Computed values

[HSE06] NiAs-type STi, -3.6% [1-100] uniaxial strain: average volume per atom = 14.2 Å3/atom; vs experiment: unstrained STi (P63/mmc): volume = 15.18 Å³/atom (diffraction)
[PBEsol] ordered K0.5Li0.5TaO3 in Pmm2, orthorhombic: average volume per atom = 12.6 Å3/atom
[r2SCAN] Ag2InMg3 in P4/mmm, tetragonal: N(E) within ~0.2 eV of EF = 0.256 states/eV per atom
[PBEsol] AsSiTi6 in Pm-3, cubic: N(E) within ~0.2 eV of EF = 1.459 states/eV per atom, G_Hill = 59.80 GPa, Hill-averaged Young's modulus = 156.9 GPa, elastic modulus C11 = 247.5 GPa, elastic modulus C12 = 84.73 GPa, elastic modulus C44 = 48.56 GPa
[PBEsol] GaAlS2Se in Cm, -2.4% uniaxial strain along [010]: average volume per atom = 22.1 Å3/atom
[r2SCAN] B2Cr3V in Fmm2, orthorhombic, +1.6% [001] uniaxial strain: cell parameter a = 4.264 Å, unit-cell parameter b = 7.312 Å, c-axis length = 7.392 Å, volumetric mass density = 6.587 g/cc, average nearest-neighbour interatomic distance = 2.180 Å, smallest first-neighbour distance of boron = 2.132 Å
[PET-OMat-S+D3(BJ) (machine-learned potential)] AsKLi2 in R3m, rhombohedral: average volume per atom = 24.1 Å3/atom
[MACE-MPA-0 (machine-learned potential)] YGa2Cu3O6 in C2/m: aggregate shear-wave velocity VS = 2.875 km/s, Debye temperature (elastic) = 410.9 K